First-principles data

Crystal, Symmetry, Case, Method, Remark, E_f [eV atom⁻¹], experimental value
rhombohedral GeTiN2, R-3m, -, PW91, doubtful: it includes the strain energy of another functional's geometry, -0.50, -
Mg2Zn2STe3, Cm, -, DFT (PBEsol), -, -0.69, -
Sn3Si, R3m, -, PET-MAD-S 1.6 (machine-learned potential), -, 0.12, -
cubic Ti2VPt, Fm-3m, -, DFT (PBEsol), -, -0.53, -
OsBC, P-6m2, -, DFT (PBE), -, 0.82, -
hexagonal Ta2VN3, P-62m, -, DFT (PBE), -, -1.14, -
B3PAsSb, P3m1, -, PET-MAD-S 1.6 (machine-learned potential), -, 0.01, -
orthorhombic AgGaOSe, Pmm2, -, DFT-LDA, doubtful: it includes the strain energy of another functional's geometry, -0.40, -
Y6MoO12, R-3, -, r2SCAN meta-GGA, doubtful: it includes the strain energy of another functional's geometry, -3.62, -
monoclinic Mo3Ru3Al5, Cm, -, SCAN, doubtful: it includes the strain energy of another functional's geometry, -0.27, -
wurtzite MgS, P63mc, -, PET-OMat-S (machine-learned potential), -, -1.43, "MgS (Fm-3m): formation enthalpy -345 kJ/mol (298 K, thermochemical tables)"
rhombohedral Co3InO6, R3, -, DFT-LDA, doubtful: it includes the strain energy of another functional's geometry, -1.39, -
orthorhombic SnO2, C2221, -, r2SCAN meta-GGA, -, -1.39, "SnO2 (rutile, P42/mnm): formation enthalpy -138.8 kcal/mol"
CsCeO2, P4/mmm, -, DFT-LDA, -, -2.57, -
monoclinic Al4As3Sb, Cm, -, DFT (PBEsol), -, -0.32, -
cubic Ti4C3N, Pm-3m, -, r2SCAN meta-GGA, doubtful: it includes the strain energy of another functional's geometry, -1.29, -
monoclinic Nb3Cr2N5, C2/m, -, PET-OMat-S (machine-learned potential), -, -0.73, -
orthorhombic FeTeSe, Pmn21, -, WC, -, -0.35, -
SiGe, P3m1, -, DFT-LDA, -, 0.01, -
trigonal YInGa2O6, P-3m1, -, DFT (PBE), doubtful: it includes the strain energy of another functional's geometry, -2.15, -
fluorite-type LuH2, -, -, r2SCAN meta-GGA, -, -0.77, formation enthalpy -49.5 kcal/mol (from dissociation pressures)
orthorhombic ScInN2, Amm2, -, DFT (PBEsol), doubtful: it includes the strain energy of another functional's geometry, -0.92, -
hexagonal WP, P63mc, -, DFT (PBEsol), -, 0.07, -
W2SSe3, -, sheet, r²SCAN+rVV10, -, -0.62, -